{"formula": "ordered Ga0.5Al0.5As0.5Sb0.5", "sg": "Pmm2", "case": "under biaxial strain of -1.5% in the (001) plane", "xc": "HSE06 hybrid DFT", "calculated E_gap [eV]": 0.81}
{"formula": "Ca2LaCu intermetallic", "sg": "P4mm", "xc": "mBEEF", "calculated E_gap [eV]": 0.00}
{"formula": "TaRbSI4", "sg": "C2", "xc": "HSE06 hybrid DFT", "calculated E_gap [eV]": 2.13}
{"formula": "Mg6GeO8", "sg": "Fm-3m", "case": "under biaxial strain of -3% in the (001) plane", "xc": "r²SCAN0", "calculated E_gap [eV]": 7.59}
{"formula": "zinc silicide Zn2Si", "sg": "Fm-3m", "xc": "LDA+SOC", "calculated E_gap [eV]": 0.00}
{"formula": "Sb4Se4ICl3", "sg": "Cm", "xc": "rVV10", "calculated E_gap [eV]": 0.46}
{"formula": "potassium lanthanum oxide KLaO2", "sg": "P63/mmc", "xc": "HISS+SOC", "calculated E_gap [eV]": 5.89}
{"formula": "BaIBr", "sg": "Pnma", "xc": "HSE06 hybrid DFT", "calculated E_gap [eV]": 4.49, "experiment": "optical gap 5.35 eV (exciton peak in VUV luminescence excitation spectrum)"}
{"formula": "AgF2H", "sg": "P63/mmc", "xc": "QSGW", "calculated E_gap [eV]": 6.76}
{"formula": "B3As2Sb", "sg": "I-4m2", "xc": "HSE06 hybrid DFT", "calculated E_gap [eV]": 1.49}
{"formula": "ordered Ga0.8Al0.2As", "sg": "Imm2", "xc": "r²SCAN+D3(BJ)", "calculated E_gap [eV]": 1.36, "experiment": "Ga0.8Al0.2As (alloy, F-43m): band gap 1.76 eV (film, low temperature, -400 mV bias, photocurrent onset)"}
{"formula": "Li4NCl", "sg": "R-3m", "xc": "PBE0@PBE", "calculated E_gap [eV]": 3.55}
{"formula": "WPd4", "sg": "I4/m", "case": "on the lattice of WNi4", "xc": "DFT-LDA", "calculated E_gap [eV]": 0.00}
{"formula": "2H-molybdenum ditelluride", "case": "under uniaxial strain of +1.5% in the [1-100] direction", "xc": "HSE06 hybrid DFT", "calculated E_gap [eV]": 1.08, "experiment": "unstrained MoTe2 (P63/mmc): band gap 1.0 eV (single crystal, resistivity versus temperature)"}
{"formula": "ordered In0.25Ga0.75Te0.75S0.25", "sg": "P3m1", "xc": "DD-PBE0", "calculated E_gap [eV]": 1.18}
{"formula": "MgAgLiSiSe3Te", "sg": "P1", "xc": "HISS+SOC", "calculated E_gap [eV]": 2.60}